formula, symmetry, system, expt., theory, remark, result
AsF₆K, "R3̄m, no. 166", -, "a = 7.352, c = 7.235 Å (diffraction)", DFT (PBEsol), -, lattice constant a 7.453 Å; unit-cell parameter c 7.204 Å; theoretical density 3.277 g/cm3; mean nearest-neighbour (NN) spacing 1.901 Å
BrKO₃, "R3m, no. 160", -, "a = 6.014, c = 8.156 Å, density = 3.27 g/cm³", DFT (r2SCAN), -, lattice constant a 5.957 Å; theoretical density 3.304 g/cm3; mean nearest-neighbour (NN) spacing 1.915 Å; minimum first-shell coordination distance d_min of K 2.882 Å; longest center-to-vertex distance in the K coordination polyhedron 3.041 Å
SiTa₂, "I4/mcm, no. 140", +2% biaxial strain in the (110) plane, "unstrained SiTa2 (tetragonal, I4/mcm): a = 6.157 Å, density = 13.54 g/cm³ (theoretical density)", DFT (PBEsol), -, lattice constant a 6.157 Å; unit-cell parameter c 5.140 Å; theoretical density 13.30 g/cm3; mean nearest-neighbour (NN) spacing 2.615 Å; minimum first-shell coordination distance d_min of Ta 2.615 Å; longest center-to-vertex distance in the Ta coordination polyhedron 3.311 Å
CCaN₂, "R3̄m, no. 166", -, "a = 3.701, c = 14.714 Å (diffraction), density = 2.29 g/cm³ (hexagonal, 298 K)", DFT (r2SCAN), -, lattice constant a 3.689 Å; unit-cell parameter c 14.83 Å; theoretical density 2.284 g/cm3; mean nearest-neighbour (NN) spacing 1.539 Å
zinc-blende InP, -, at 2 GPa, "InP (F-43m) at ambient pressure: density = 4.81 g/cm³; InP (zincblende, F-43m) at ambient pressure: a = 5.867 Å (298 K)", DFT (PBEsol), -, lattice constant a 5.820 Å; theoretical density 4.913 g/cm3; mean nearest-neighbour (NN) spacing 2.520 Å; minimum first-shell coordination distance d_min of P 2.520 Å; longest center-to-vertex distance in the P coordination polyhedron 2.520 Å; relative change in volume ΔV/V0 -2.737 %
B11 CuTi, -, -1.2% biaxial strain in the (110) plane, "unstrained CuTi (amorphous): density = 6.25 g/cm³; unstrained CuTi (γ, B11, P4/nmm): a = 3.107, c = 5.919 Å", DFT (PBEsol), -, lattice constant a 3.073 Å; unit-cell parameter c 5.765 Å; theoretical density 6.798 g/cm3; mean nearest-neighbour (NN) spacing 2.535 Å; minimum first-shell coordination distance d_min of Ti 2.572 Å; longest center-to-vertex distance in the Ti coordination polyhedron 3.084 Å
T2-Al₂C₂Mg, "P3̄m1, no. 164", -1% uniaxial strain along [11-20], unstrained Al2C2Mg (P-3m1): a = 3.377 Å, DFT (PBEsol), -, lattice constant a 3.377 Å; unit-cell parameter c 5.779 Å; theoretical density 2.997 g/cm3; mean nearest-neighbour (NN) spacing 2.092 Å; minimum first-shell coordination distance d_min of Al 1.997 Å; longest center-to-vertex distance in the Al coordination polyhedron 2.203 Å
BN, "P6̄m2, no. 187", -1.5% biaxial strain in the (0001) plane, "unstrained BN (phase not stated): density = 2.18 g/cm³ (polycrystal, pyrolytic BN, zero porosity); unstrained BN (α, hexagonal, P-6m2): a = 2.504, c = 6.661 Å", rev-vdW-DF2, -, lattice constant a 2.475 Å; unit-cell parameter c 6.512 Å; theoretical density 2.386 g/cm3; mean nearest-neighbour (NN) spacing 1.429 Å; minimum first-shell coordination distance d_min of B 1.429 Å; longest center-to-vertex distance in the B coordination polyhedron 1.429 Å
zinc-blende ZnS, F-43m, -, "a = 5.406 Å (sphalerite, synthetic), density = 4.09 g/cm³ (α, cubic, 293 K)", DFT (PBEsol), -, lattice constant a 5.358 Å; theoretical density 4.207 g/cm3; mean nearest-neighbour (NN) spacing 2.320 Å; average distance between Zn and its 4 nearest neighbours 2.320 Å
tetragonal C₂La, "I4/mmm, no. 139", +2% uniaxial strain along [110], "unstrained C2La (CaC2 type, I4/mmm): density = 5290 kg/m³; unstrained C2La (body-centred tetragonal, I4/mmm): a = 3.94, c = 6.572 Å", DFT (PBEsol), -, lattice constant a 3.920 Å; unit-cell parameter c 6.523 Å; theoretical density 5.399 g/cm3; mean nearest-neighbour (NN) spacing 1.734 Å; minimum first-shell coordination distance d_min of La 2.615 Å; longest center-to-vertex distance in the La coordination polyhedron 2.880 Å
C₃TiZr₂, "P3̄m1, no. 164", -, -, DFT (PBEsol), -, lattice constant a 3.225 Å; unit-cell parameter c 7.859 Å; theoretical density 6.249 g/cm3; mean nearest-neighbour (NN) spacing 2.262 Å
rock-salt SeY, "Fm3̄m, no. 225", -, a = 5.71 Å (rock-salt), DFT (PBEsol), -, lattice constant a 5.691 Å; theoretical density 6.051 g/cm3; mean nearest-neighbour (NN) spacing 2.845 Å
rock-salt HfN, "Fm3̄m, no. 225", -, "a = 4.52 Å (fcc), density = 13.8 g/cm³", DFT (PBEsol), -, lattice constant a 4.502 Å; theoretical density 14.02 g/cm3; mean nearest-neighbour (NN) spacing 2.251 Å; minimum first-shell coordination distance d_min of N 2.251 Å; longest center-to-vertex distance in the N coordination polyhedron 2.251 Å
CsCl-type RuSc, -, -, "a = 3.203 Å (experimental lattice constant quoted from earlier work), density = 7.4 g/cm³ (B2)", DFT (PBEsol), -, lattice constant a 3.167 Å; theoretical density 7.636 g/cm3; mean nearest-neighbour (NN) spacing 2.742 Å
AlB2-type TiB2, P6/mmm, at 7.5 GPa, "TiB2 (P6/mmm) at ambient pressure: a = 3.03 Å; TiB2 (hexagonal, P6/mmm) at ambient pressure: density = 4520 kg/m³", DFT (PBEsol), -, lattice constant a 2.995 Å; unit-cell parameter c 3.150 Å; theoretical density 4.715 g/cm3; mean nearest-neighbour (NN) spacing 1.933 Å; minimum first-shell coordination distance d_min of Ti 2.339 Å; longest center-to-vertex distance in the Ti coordination polyhedron 2.339 Å
K, "Fm3̄m, no. 225", -, -, DFT (PBEsol), doubtful, lattice constant a 6.571 Å; mean nearest-neighbour (NN) spacing 4.646 Å
rock-salt BaSe, "Fm3̄m, no. 225", -, "a = 6.59 Å (powder, X-ray diffraction), density = 4.937 g/cm³", DFT (PBEsol), -, lattice constant a 6.550 Å; theoretical density 5.113 g/cm3; mean nearest-neighbour (NN) spacing 3.275 Å
Nowotny–Juza LiPZn, -, at 6 GPa, "LiPZn (filled zincblende, F-43m) at ambient pressure: a = 5.76 Å", DFT (PBEsol), -, lattice constant a 5.538 Å; theoretical density 4.039 g/cm3; mean nearest-neighbour (NN) spacing 2.398 Å; minimum first-shell coordination distance d_min of Zn 2.398 Å; longest center-to-vertex distance in the Zn coordination polyhedron 2.398 Å; relative change in volume ΔV/V0 -7.004 %
BaMg2As2, C2/m, -, -, DFT (PBEsol), -, lattice constant a 7.730 Å; b 4.465 Å; unit-cell parameter c 7.655 Å; theoretical density 4.221 g/cm3; mean nearest-neighbour (NN) spacing 2.822 Å; average distance between As and its 4 nearest neighbours 2.704 Å
AlCTi₂ MAX phase, -, -, "a = 3.04, c = 13.6 Å (powder, XRD), density = 4 g/cm³ (polycrystal, 298 K)", DFT (PBEsol), -, lattice constant a 3.038 Å; unit-cell parameter c 13.63 Å; theoretical density 4.107 g/cm3; mean nearest-neighbour (NN) spacing 2.285 Å
Cu3Au-type Ir₃V, -, -, a = 3.812 Å (L1_2), DFT (PBEsol), -, lattice constant a 3.796 Å; theoretical density 19.05 g/cm3; mean nearest-neighbour (NN) spacing 2.684 Å; average distance between V and its 12 nearest neighbours 2.684 Å
rhombohedral AlLaO₃, -, -, "a = 3.792 Å (pseudocubic, 298 K, pseudocubic cell), density = 6.532 g/cm³ (perovskite, from unit-cell volume)", DFT (r2SCAN), -, lattice constant a 5.364 Å; unit-cell parameter c 13.10 Å; theoretical density 6.530 g/cm3; mean nearest-neighbour (NN) spacing 2.025 Å; minimum first-shell coordination distance d_min of Al 1.901 Å; longest center-to-vertex distance in the Al coordination polyhedron 1.901 Å
Co₂RuTa, "P4/mmm, no. 123", -, -, DFT (PBEsol), -, lattice constant a 3.698 Å; unit-cell parameter c 3.662 Å; theoretical density 13.26 g/cm3; mean nearest-neighbour (NN) spacing 2.602 Å
AlN₂Y, "P3m1, no. 156", at 3 GPa, -, DFT (PBEsol), -, lattice constant a 3.433 Å; unit-cell parameter c 5.407 Å; theoretical density 4.331 g/cm3; mean nearest-neighbour (NN) spacing 1.966 Å; minimum first-shell coordination distance d_min of N 1.848 Å; longest center-to-vertex distance in the N coordination polyhedron 2.038 Å